DFT results

Q: What does PBE+D3(BJ) give for a 2D sheet of MgSn3O4 in Amm2 (N = 2 layers)?
A: The theoretical Eg is 1.5 eV.

Task: estimate the DFT-PBE result for a (001) slab of Mn (elemental manganese) in Fm-3m (d_slab = 14.0 Å) (remark: doubtful).
Answer: theoretical Eg 0.0 eV
As measured, bulk Mn (phase not stated) has a band gap of 0 eV (a metal, no gap).

Q: What does DFT-HSE06 give for a 2D sheet of WSSe in P-3m1 (N = 2 layers)?
A: The theoretical Eg is 1.6 eV.
As measured, WSSe (P3m1) has an optical gap of 1.9 eV (film, 1 layer, 0 K, photoluminescence).

Task: estimate the DFT-PBE result for a (100) slab of WTa in Cmmm (d_slab = 9.6 Å).
Answer: theoretical Eg 0.0 eV

Q: What does HSE06@PBE give for a 2D sheet of rhombohedral dibismuth triselenide in R-3m (N = 3 layers)?
A: The theoretical Eg is 0.7 eV.
Experiment gives Bi2Se3 (tetradymite-type layered, R-3m) an optical gap of 0.52 eV (few layers, film, 6 layers, optical absorption).

Q: What does DFT-r2SCAN give for TaW2 in P-3m1?
A: The theoretical Eg is 0.0 eV.

Task: estimate the PBE0@PBE result for a (001) slab of baddeleyite-type NbNO (d_slab = 5.1 Å).
Answer: theoretical Eg 3.8 eV
In experiments on NbNO (P21/c), the optical gap is 2.1 eV (at an unstated temperature, on a film).

Task: estimate the PBE+D3 result for a (110) slab of LiCs2Cl3 in Cmcm (d_slab = 4.2 Å).
Answer: theoretical Eg 4.5 eV